According to PBE, rock-salt HfN in Fm-3m has a cell volume per atom of 12 A^3/atom. Measurements on HfN (Fm-3m) find a volume of 11.53 Å³/atom (diffraction). At the PBE level, Sr<sub>2</sub>CrZn<sub>4</sub>Ge in Cmcm shows an a-axis lattice constant of 4.580 Å, a lattice parameter b of 16.65 Å and a unit cell dimension c of 9.309 Å. At the PBEsol level, galena (PbS) in Fm-3m (at 8 GPa) shows a temperature of fusion (T<sub>fus</sub>) of 1612 K. In experiments on PbS (NaCl type, Fm-3m) at ambient pressure, the melting point is 1114 °C, or 1387 K. According to PBEsol, TaVO<sub>4</sub> in P-42<sub>1</sub>m (spins ferromagnetic) has a magnetic moment per atom of 0.3 μB/atom. According to EAM (force field), Fe<sub>2</sub>Co<sub>3</sub>Pt in Cmmm (-1% biaxial strain in the (001) plane) has a strain energy per atom of 1.203 meV/atom and a half-trace of the in-plane stress tensor (compression negative) of -1.653 GPa. At the RPBE level, InGaAlP<sub>3</sub> in P3m1 shows a calculated smallest valence-to-conduction band gap at the same k-point of 1.016 eV. According to PBE, SiSn in F-43m (+2% uniaxial strain along [111], other dimensions held) has an average nearest-neighbor distance ⟨d<sub>NN</sub>⟩ of 2.640 Å, a minimum first-shell distance around Si of 2.640 Å and a maximum distance from Si to its first-shell neighbors of 2.663 Å. According to PW91, GeSi<sub>2</sub> in P3m1 (-3% uniaxial strain along [0001]) has a cell volume per atom of 21 A^3/atom. According to SCAN, orthorhombic CrVO<sub>4</sub> in Cmcm (remark: not the ground state) has a magnetic moment per atom of 0.5 μB/atom. According to MACE-MPA-0 (machine-learned potential), Sr2SnNbO6 in P4/mmm (remark: without LO-TO splitting) has an ω<sub>max</sub>(Γ) of 607 cm⁻¹. According to PBEsol, MnFePt<sub>2</sub>Ni<sub>4</sub> in Pmmm has a DOS within ~0.2 eV of E<sub>F</sub> of 0.767 states/eV per atom, a spin polarisation in the vicinity of the Fermi level of -18.59 % and a largest on-site spin moment of 3.258 μB. According to PBEsol, Cu<sub>4</sub>InGa<sub>3</sub>O<sub>8</sub> in P-3m1 (+0.75% shear strain between [11-20] and [0001]) has a strain energy per atom of 0.086 meV/atom and a τ<sub>shear</sub> of 0.200 GPa.